Compound, Symmetry, System, Functional, Result, observed
Al3BNP3, Cm, "(010) surface, 8.7 Å film", DFT (LDA), calculated smallest direct gap 0.832 eV, -
Al₄InP₃Sb₂, Imm2, -, DFT (PBEsol), hole mass (harmonic mean over directions) 0.307 m_e; energy of mixing from In5P3Sb2 and Al5P3Sb2 in the Imm2 structure 12.64 meV/atom, -
SnGeSi2Se8, C2, "neutral Se vacancy (site 3 of 4), 48-atom cell", DFT (LDA), calculated widest gap near the Fermi level 1.409 eV; calculated gap between filled and empty levels 1.409 eV, -
YAu, Cmcm, -, DFT (PBEsol), volume 23 Å³ per atom, YAu (Pm-3m): volume = 22.54 Å³/atom (diffraction)